Simulation summary

* W3Ni3Si2P [P-62m]: r²SCAN magnetic moment per atom 0.00 Bohr magnetons per atom
* FeTiO3 [R3c]: r²SCAN (remark: the magnetic order is undecided) magnetic moment per atom 0.00 Bohr magnetons per atom
* VPdPt intermetallic [Cmcm]: r²SCAN magnetic moment per atom 0.00 Bohr magnetons per atom
* AgUF6 [P42/mcm]: r²SCAN magnetic moment per atom 0.00 Bohr magnetons per atom
* Be(HF2)F [I212121]: GGA-PBE magnetic moment per atom 0.00 Bohr magnetons per atom
* CsKMnFe4O9 [Cmcm]: r2SCAN+U magnetic moment per atom 0.00 Bohr magnetons per atom
* GeSb4Se4 [P-3m1]: r2SCAN+D4 magnetic moment per atom 0.00 Bohr magnetons per atom
* Na2TaSbO6 [Fm-3m]: GGA-PBE magnetic moment per atom 0.00 Bohr magnetons per atom
* Si [P42/ncm]: r²SCAN magnetic moment per atom 0.00 Bohr magnetons per atom
* potassium mercury phosphide KHgP [P63/mmc]: r2SCAN+rVV10 magnetic moment per atom 0.00 Bohr magnetons per atom
* iron tantalum chloride FeTaCl7 [P42/mmc]: r2SCAN+rVV10 magnetic moment per atom 0.00 Bohr magnetons per atom
* Li2CuBN2 [C2/m]: r2SCAN+rVV10 magnetic moment per atom 0.00 Bohr magnetons per atom
* Zn2NBr [Pna21]: HSE06 magnetic moment per atom 0.00 Bohr magnetons per atom
* lithium magnesium vanadium fluoride LiMgVF7 [Imma]: r2SCAN+U (remark: the magnetic order is undecided) magnetic moment per atom 0.10 Bohr magnetons per atom
* NaBS2O8 [P222]: r²SCAN magnetic moment per atom 0.00 Bohr magnetons per atom
* nickel rhodium arsenide NiRhAs [P4/nmm]: r²SCAN magnetic moment per atom 0.00 Bohr magnetons per atom
* manganese cobalt rhodium germanide MnCoRhGe [F-43m]: GGA-PBE magnetic moment per atom 1.25 Bohr magnetons per atom [experiment: saturation moment per atom 1.225 μB (LiMgPdSn-type (Y-type) cubic Heusler, 5 K, vibrating sample magnetometry up to 50 kOe)]
* Nb6GaSn intermetallic [Pm-3]: r²SCAN magnetic moment per atom 0.21 Bohr magnetons per atom
* titanium manganese phosphide TiMn3P2 [Pmn21]: r²SCAN magnetic moment per atom 0.00 Bohr magnetons per atom
* cesium potassium iron oxide CsK4FeO4 [I-4]: GGA-PBE magnetic moment per atom 0.00 Bohr magnetons per atom
* barium bismuth niobium nitride Ba2BiNbN2 [P21/m]: r2SCAN+rVV10 magnetic moment per atom 0.00 Bohr magnetons per atom
* neodymium zinc gallium arsenide Nd2Zn4Ga2As7 [P-3m1]: r²SCAN (remark: 4f moments left out) magnetic moment per atom 0.00 Bohr magnetons per atom
* (BrF5)(ClF5) [Cm]: r2SCAN+rVV10 magnetic moment per atom 0.00 Bohr magnetons per atom
* cesium silver titanium oxide CsAg3TiO4 [P-43m]: r2SCAN+rVV10 magnetic moment per atom 0.00 Bohr magnetons per atom
* thallium lutetium magnesium sulfide TlLuMg3S5 [P21/m]: r2SCAN+rVV10 magnetic moment per atom 0.00 Bohr magnetons per atom
* chromium iridium oxide CrIrO4 [P-421m]: GGA-PBE magnetic moment per atom 0.00 Bohr magnetons per atom
* Ca12Pt7 intermetallic [Im-3]: r²SCAN magnetic moment per atom 0.08 Bohr magnetons per atom
* La2CoCrO6 [P21/c]: HSE06 magnetic moment per atom 0.30 Bohr magnetons per atom
* BiAuSCl2 [Cmcm]: r2SCAN+rVV10 magnetic moment per atom 0.00 Bohr magnetons per atom
* Mg2Mn2P2O [I4/mmm]: r2SCAN+rVV10 magnetic moment per atom 0.00 Bohr magnetons per atom
* ScPtCu intermetallic [P-62m]: r²SCAN magnetic moment per atom 0.00 Bohr magnetons per atom
* BeCl2 [P-3m1]: vdW-DF3-opt2 magnetic moment per atom 0.00 Bohr magnetons per atom